DFT results

At the DD-RSH-CAM level, C5N6 (space group P3221) shows a theoretical Eg^dir − Eg (DD-RSH-CAM) of 0.02 eV.
According to r2SCAN+rVV10, LaZnPO (space group #129) has a total magnetic moment per atom of 0.00 μ_B/atom.
According to phonons at Γ and the response to a field (r2SCAN), stannite copper zinc germanium sulfide (space group #121) has a total (electronic + ionic) dielectric constant passed to AMSET of 10.4 and an effective polar phonon energy of 36 meV.
At the r2SCAN+rVV10 level, KTa2Se4 (space group Pm) shows an atomic volume of 25.4 Å³ per atom.
According to r2SCAN+U, PbFeO(BO3) (space group Pnma) (remark: without scattering by spins) has a lattice thermal conductivity along the a axis at room temperature from the Boltzmann transport equation with r2SCAN+U of 2.11 W/(m K), a b-axis κL at room temperature from the phonon BTE with r2SCAN+U of 3.95 W/(m K), a lattice thermal conductivity along the c axis at room temperature (BTE, r2SCAN+U) of 2.84 W/(m K), a largest eigenvalue of κ_lat (r2SCAN+U, phonon BTE, T = 300 K) of 3.95 W/(m K) and an average lattice thermal conductivity of the isotopically pure crystal at room temperature (BTE, r2SCAN+U) of 3.01 W/(m K).
At the DFT-r2SCAN level, AgMg2GaTe4 (space group I-42m) shows a κ_lat along the highest-conductivity axis (T = 300 K, r²SCAN) of 2.72 W/(m K).
According to r2SCAN+rVV10, TaRhSn (space group F-43m) has a bulk elastic modulus of 186 GPa.
According to DFT-HSE06, SrBe2N2 (space group #140) has a theoretical minimum direct energy gap of 3.18 eV and a theoretical electronic band gap Eg with SOC included of 3.06 eV.
According to Boltzmann equation in the hybrid HSE06, rhodochrosite (MnCO3) (space group R-3c) (temperature: 300) (remark: without scattering by spins) has a direction-averaged lattice thermal conductivity κ_lat at room temperature from the HSE06 phonon BTE of 5.63 W/(m K), a lattice thermal conductivity along the least conductive direction at room temperature (BTE, HSE06) of 5.51 W/(m K) and a κL,max/κL,min at room temperature (HSE06, BTE) of 1.03. When it is measured, the thermal conductivity is 3.85 W/(m K) (polycrystal, 97% dense, 304 K, measured on a machined disk).
According to DFT-r2SCAN, gallium antimonide has an atomic volume of 28.8 Å³ per atom.
At the DFT-PBEsol level, Ti4Zn2O (space group C2/m) (wavelength: 555, thickness: 200) shows a lowest plasma energy Ep over electric-field directions of 2.44 eV, a middle principal plasma frequency normalised by the highest of 0.61, a spectral reflectance at 555 nm of 52 %, a plasmonic quality factor −ε1/ε2 at 555 nm of 0.01, a lightness L* of 77.2 and a redness (a*) of 2.
At the isotropic Eliashberg theory in PBEsol level, titanium nitride shows an isotropic Eliashberg Tc of 8.6 K. In the lab, it shows a superconducting temperature of 5.5 K (NaCl type, 4% vacancies).
According to DFT-r2SCAN, the (10-12) surface of Ti5Ga3B (space group P63/mcm) has a WF of 4.17 eV.
At the DFT-r2SCAN level, the (102) face of Sr3GeO5 (space group #130) shows an E_surf of 0.94 J/m².
According to r2SCAN+rVV10, HgNb6Te8 (space group #147) has an imaginary part of the interband dielectric function averaged over 800–2500 nm of 9.4, a ⟨σ_abs⟩/V over the 700–1350 nm band for a small sphere in H₂O of 2.7 μm² per μm³ and a ⟨σ_abs⟩/V over the 400–700 nm band for a small sphere in H₂O of 10.2 μm² per μm³.
At the harmonic phonons in HSE06 (as a correction to r2SCAN's, with PBEsol's Born charges) level, perovskite gadolinium orthogallate shows an average vibrational frequency calculated with the HSE06 hybrid functional of 331 cm-1, a HSE06 zero-point energy of 61.5 meV atom⁻¹, a phonon ω_min over cell-doubling q (HSE06, < 0 if imaginary) of 71 cm-1, a maximum phonon frequency (HSE06) of 685 cm-1, a HSE06 rms displacement of Ga along one axis at 0 K of 0.0347 Å and a HSE06-calculated mean force constant of the gallium sublattice of 270.4 N/m.
At the r2SCAN+rVV10 level, CoSn4 (space group #125) (remark: the magnetic order is undecided) shows a total magnetic moment per atom of 0.03 μ_B/atom.
According to DFT-HSE06, CsPt4O8 (space group #12) has a total magnetic moment per atom of 0.00 μ_B/atom.
According to Boltzmann equation in r2SCAN+U, Al2VO5 (space group C2/c) (temperature: 300) has a mean relative phonon linewidth at room temperature (r2SCAN+U) of 1.3 % and a coherence fraction κC/κL at room temperature (r2SCAN+U, BTE) of 4.45 %.
According to DFT-r2SCAN, the (001) face of MnPd4 (space group #87) has an E_surf of 1.71 J/m².
At the Boltzmann equation in r2SCAN level, Nd3Ga5SiO14 (space group #143) shows a Wigner coherence term as a fraction of the total lattice thermal conductivity at room temperature (r2SCAN, Boltzmann transport) of 65.11 %, a r2SCAN Boltzmann-transport lattice thermal conductivity anisotropy (highest/lowest direction) at room temperature of 1.43, a minimum over directions of the lattice thermal conductivity κl at room temperature from r2SCAN Boltzmann transport of 0.93 W/(m K), a mean ratio of phonon line width to phonon frequency at room temperature (DFT-BTE, r2SCAN) of 6.61 % and an orientationally averaged κ_lat at room temperature from r2SCAN of 1.06 W/(m K).
According to DFT-r2SCAN, the (0001) face of ZrFe6Ge6 (space group #191) has a WF of 5.13 eV.
At the Boltzmann equation in PBEsol level, Ba2CaUO6 (space group P21/c) (temperature: 300) shows an average lattice thermal conductivity at room temperature from the Boltzmann transport equation (PBEsol) of 1.65 W/(m K), a phonon thermal conductivity κph in the direction where it is lowest, from the Boltzmann equation with the PBEsol functional at room temperature of 1.60 W/(m K), a ratio of highest to lowest directional lattice thermal conductivity at room temperature from the Boltzmann transport equation with PBEsol of 1.09, a mean relative phonon linewidth at room temperature (BTE, PBEsol) of 4.60 % and a fraction of lattice thermal conductivity due to wave-like tunneling at room temperature from the Boltzmann transport equation with PBEsol of 22.07 %.
According to G₀W₀@r2SCAN, indium monosulfide (space group #225) has a quasiparticle band narrowing at the Fermi energy (G₀W₀ on top of r²SCAN) of -1 %, an occupied band width W_occ (G0W0 starting from r²SCAN) of 7.82 eV and a Z(EF) from r2SCAN-based G0W0 of 0.716.